Computed values

C14H8O2 (P21/c) was studied in HSE06+D3(BJ), where its computed direct band gap equals 3.729 eV and its hole eff. mass (directional harmonic avg.) equals 3.785 m₀.
Within r²SCAN, Pt3TeSe3S2 (Cm, no. 8) (biaxial ε_∥ = -3%, (010) plane) is found to have a near-Fermi-level density of states (DOS, window half-width ≈ 0.2 eV) of 0.180 states/eV per atom.
MnPb3S2Te2 (R-3m, no. 166) was studied in PET-OMat-S (machine-learned potential), where its bulk elastic modulus equals 47 GPa.
Within r²SCAN, CuNb13O33 (C2/m, no. 12) is found to have a cell volume per atom of 14 Å^3/atom. In experiments on it, the volume is 14.04 Å³/atom (294 K, diffraction).
Al3Se3S (R-3m) was studied in SevenNet-0 (machine-learned potential), where its Hill shear modulus equals 26.75 GPa, its VRH Young's modulus equals 71.10 GPa, its elastic stiffness coefficient c11 equals 108.7 GPa, its elastic stiffness coefficient c12 equals 47.76 GPa, its elastic stiffness coefficient c13 equals 46.56 GPa and its elastic stiffness coefficient c33 equals 126.7 GPa.
WMo2Ru2 (I4mm, no. 107) was studied in PET-OMat-S (machine-learned potential), where its elastic stiffness coefficient c44 equals 76.37 GPa, its Voigt-Reuss-Hill Poisson ratio ν_VRH equals 0.371, its speed of sound (longitudinal, polycrystalline) equals 5.106 km/s, its aggregate shear-wave velocity V_S equals 2.309 km/s and its Debye temperature from elastic constants equals 311.7 K.
AgBC4N4 (P-43m) was studied in rMGGAC (remark: doubtful), where its hole eff. mass (directional harmonic avg.) equals 4.194 m₀.
Ag7Ge (Fm-3m, no. 225) was studied in GGA-PBEsol (remark: without LO-TO splitting), where its highest-frequency Γ mode without LO–TO splitting equals 181 1/cm.
WSn2S4Se2 (P-1) (C2/m order) was studied in HSE, where its near-Fermi-level density of states (DOS, window half-width ≈ 0.4 eV) equals 0.298 states/eV per atom.
1T-hafnium disulfide (uniaxial strain ε = -1% along [0001]) was studied in DFT-LDA, where its computed E_gap equals 1.0 eV. Measurements on unstrained HfS2 (P-3m1) find a band gap of 1.9 eV.
Within HSE, YNi2P2 (Fddd, no. 70) is found to have a computed E_gap of 0.0 eV.
Within r²SCAN, CeMnFeGe2 (I-4m2, no. 119) (remark: doubtful) is found to have a cell volume per atom of 18 Å^3/atom.
Within PET-OMat-S (machine-learned potential), IrPtCuAl3 (Cmmm) is found to have a formation energy per atom of -0.7 eV/atom.
SrO2 (I4/mmm) (at 3 GPa) was studied in HSE, where its a-axis lattice constant equals 3.515 Å, its unit-cell parameter c equals 6.598 Å, its density ρ equals 4.874 g/cm3, its mean nearest-neighbor separation equals 1.835 Å, its minimum first-shell coordination distance d_min of O equals 1.471 Å and its distance from O to its farthest first-shell neighbor equals 1.471 Å. As measured, SrO2 (C11 type, I4/mmm) at ambient pressure has a = 3.56, c = 6.56 Å. As measured, SrO2 (tetragonal, I4/mmm) at ambient pressure has a density of 4.78 g/cm³ (298 K).
ordered Si2.5Ge1.5C (Cm, no. 8) (6 GPa) was studied in r²SCAN, where its cell volume per atom equals 16 Å^3/atom.
WPdSi (Pnma, no. 62) was studied in AM05, where its computed E_gap equals 0.0 eV.